[r2SCAN meta-GGA] Ag3Cl5 (space group C2/m), +3% uniaxial strain parallel to [010]: volume per atom = 25 Å³/atom
[MACE-MPA-0 (machine-learned potential)] stannite copper manganese tin sulfide (space group I-42m), +0.5% uniaxial strain parallel to [001]: volume per atom = 21 Å³/atom
[r2SCAN meta-GGA] Cu4ScZr3 (space group I4/mmm), I4/mmm ordering, 42% unlike pairs: volume per atom = 17 Å³/atom
[r2SCAN meta-GGA] wurtzite ZnTe (space group P63mc): volume per atom = 29 Å³/atom [lab value: volume 27.59 Å³/atom (diffraction)]
[DFT (PBEsol)] Hf2N3Zr2 (space group R3m), +0.8% uniaxial strain parallel to [0001]: volume per atom = 13 Å³/atom
[r2SCAN meta-GGA] Nb2O9Pb3Sn (space group P4/mmm), at a pressure of 1.5 GPa: volume per atom = 13 Å³/atom
[PET-OMat-S (machine-learned potential)] FeS3U (space group Cmcm): volume per atom = 17 Å³/atom
[Stillinger-Weber (force field)] Hg5SSeTe3 (space group R3m), -0.8% biaxial strain in the (0001) plane: volume per atom = 30 Å³/atom
[SevenNet-0 (machine-learned potential)] La2SbSe (space group Fd-3m): volume per atom = 32 Å³/atom
[PET-OMAD-S (machine-learned potential)] SrNa2S2 (space group P-3m1): volume per atom = 24 Å³/atom
[DFT (PBEsol)] Hf2Fe3Ni4 (space group C2/m): volume per atom = 12 Å³/atom
[r2SCAN meta-GGA] AgCdCsSe2 (space group I-4m2): volume per atom = 29 Å³/atom